First-principles data

- Li3Mg2Ga3O8 in R-3m: r2SCAN V/N 8.9 Å3/atom
- Cs2(HF2)I in P4/mbm: r2SCAN+rVV10 V/N 27.1 Å3/atom
- CsNa3O2 in R3m: r2SCAN V/N 19.2 Å3/atom
- Rh2HfSn in Fm-3m: r2SCAN V/N 16.8 Å3/atom
- tetragonal rutile vanadium dioxide: r2SCAN V/N 9.7 Å3/atom; vs experiment: volume = 9.77 Å³/atom (diffraction)
- CaIrSi3 in I4mm: r2SCAN V/N 17.3 Å3/atom
- anticotunnite caesium sulfide: r2SCAN+rVV10 V/N 39.0 Å3/atom; vs experiment: volume = 39.93 Å³/atom (diffraction)
- TlSmSe2 in R-3m: r2SCAN+rVV10 V/N 29.7 Å3/atom
- Pb(HF)(AsF6)2 in P21/c: r2SCAN V/N 15.3 Å3/atom
- AcAgO2 in R-3m: r2SCAN V/N 21.2 Å3/atom
- SrPrAl4 in F-43m: BEEF-vdW V/N 22.5 Å3/atom
- HgPtV2O8 in C2/m: r2SCAN V/N 13.7 Å3/atom